PBE gives orthorhombic Si3Ge2Sn (Imm2) a mean atomic volume of 23.9 Å^3/atom.
PBE gives MnP-type platinum monogermanide a mean atomic volume of 16.9 Å^3/atom. As measured, it has a volume of 16.14 Å³/atom (diffraction).
PBEsol predicts that rhombohedral ordered Ga0.2Al0.8P (R3m) has a mean atomic volume of 20.4 Å^3/atom.
SevenNet-0 (machine-learned potential) predicts that wolframite-type scandium tantalate (P2/c) has a mean atomic volume of 12.0 Å^3/atom.
PBE gives orthorhombic ordered Hf0.5Ti0.5Si (Pmn2_1) a mean atomic volume of 16.0 Å^3/atom.
MACE-MPA-0 (machine-learned potential) gives monoclinic ordered Si0.25Ge0.75O2 (C2) a mean atomic volume of 15.9 Å^3/atom.
PBE predicts that monoclinic ordered Ag5PS4I0.5Cl1.5 (Cm) has a mean atomic volume of 22.8 Å^3/atom.
PET-MAD-S 1.6 (machine-learned potential) gives YScN2 (Pmmn) a mean atomic volume of 13.0 Å^3/atom.